Computed values

Sc$_2$InN$_3$ in Immm, No. 71, +0.8% equibiaxial strain in (010) by PET-MAD-S 1.6 (machine-learned potential) -> mean lattice thermal conductivity at 300 K 13.95 W/(m K), mean lattice thermal conductivity at 300 K with a single isotope of each element 13.96 W/(m K)
Ba$_2$LaNbO$_6$ in R-3, No. 148 by r2SCAN (remark: without LO-TO splitting) -> highest zone-center phonon 765 cm⁻¹
LaBiO$_2$Se in P2$_1$/m, No. 11, ε = +3% along [001], all other strain components zero by DD-r²SCANH -> calculated band gap 3.34 eV
LuGaAl2Se6 in R3m by PBEsol (remark: without LO-TO splitting) -> highest zone-center phonon 430 cm⁻¹
Ta2NbOs3Rh6 in C2/m by LDA (VWN) -> density of states within about 0.4 eV of the Fermi level 0.709 states/eV per atom
MgAl in Pmmm, No. 47 by HSE06 -> calculated band gap 0.00 eV; vs experimental value: MgAl (phase not stated): band gap 0 eV (metallic, no gap)
LaPtZn$_2$ in R3m, No. 160 by PBEsol -> elastic Debye temperature 205.3 K
Mg$_2$Zr$_3$Cu in P4/mmm, No. 123 by r2SCAN -> volume 20.5 Å³ per atom
RbLaIn$_2$Cl$_6$ in R3, No. 146, +0.8% equibiaxial strain in (10-10) by PBEsol -> lowest optical phonon at the zone centre (negative if imaginary) 41.89 cm⁻¹, mean electronic relative permittivity 3.302, long-wavelength refractive index (mean over directions) 1.817
InGaSb$_2$ in P-4m2, No. 115 by SOGGA -> volume 31.2 Å³ per atom
Mg$_2$RhAl$_3$ in P6$_3$/mmc, No. 194 by HSE06 -> calculated band gap 0.00 eV
BaMgC$_2$O$_6$ in R-3, No. 148 by PET-OMat-S (machine-learned potential) -> volume 12.8 Å³ per atom; vs experimental value: BaMgC2O6 (R32): volume 12.21 Å³/atom (diffraction)
Au$_4$Al$_2$Sn$_3$BiSb$_2$ in I-42m, No. 121 by MACE-MPA-0 (machine-learned potential) -> elastic constant C44 2.56 GPa, Poisson's ratio (Hill average) 0.446
Ba$_2$V$_3$O$_9$ in P2$_1$, No. 4, under uniaxial strain of +1.5% in the [001] direction by r2SCAN -> largest spin moment on one atom 0.769 μB
molybdenum (Mo) in Im-3m, No. 229, biaxially strained by +1.6% in the (110) plane, cell otherwise fixed by PBEsol -> density of states within about 0.2 eV of the Fermi level 0.636 states/eV per atom, mean Fermi velocity 7.688 10⁵ m/s, Drude plasma energy (mean over directions) 8.498 eV, resistivity times mean free path, ρλ (mean over directions) 6.133 10⁻¹⁶ Ω m², energy relative to the unstrained cell 15.37 meV/atom, mean in-plane stress, positive in tension 9.491 GPa; vs experimental value: Mo (Im-3m): product of resistivity and mean free path 7.7 10⁻¹⁶ Ω m² (film, 295 K, by Fuchs' model, Fuchs-Sondheimer fit of resistivity against thickness); unstrained Mo (Im-3m): plasma energy 5.78 eV (from infrared Drude fit, optical)
Fr$_2$ZnH$_4$ in I4/mmm, No. 139 by SOGGA (remark: doubtful) -> hole mass (harmonic mean over directions) 0.750 m_e
SrZn$_2$F$_6$ in P-31m, No. 162, under uniaxial strain of -2% in the [1-100] direction by r²SCAN+D3(BJ)-ATM -> mean electronic relative permittivity 2.184, long-wavelength refractive index (mean over directions) 1.478
alpha-tungsten carbide, +1.5% equibiaxial strain in (11-20) by HSE06 -> lowest optical phonon at the zone centre (negative if imaginary) 545.5 cm⁻¹
Cs$_2$AgCl in R3m, No. 160 by revTPSS -> calculated smallest direct gap 1.960 eV
NbMoSi$_4$ in C2/m, No. 12, pressure: 6 GPa by AM05 -> density of states within about 0.2 eV of the Fermi level 0.276 states/eV per atom
NaN3 in R-3m by PBEsol (remark: without LO-TO splitting) -> highest zone-center phonon 2251 cm⁻¹
Rb$_5$LiO$_6$ in Imm2, No. 44 by PBEsol -> static dielectric constant 6.0
Ga$_4$N$_2$AsSb in P3m1, No. 156 by MACE-MPA-0 (machine-learned potential) -> formation energy -0.09 eV per atom
Rb$_2$WOCl$_5$ in I4mm, No. 107, under uniaxial strain of +1.5% in the [001] direction by MS-PBEl -> density of states within about 0.2 eV of the Fermi level 0.450 states/eV per atom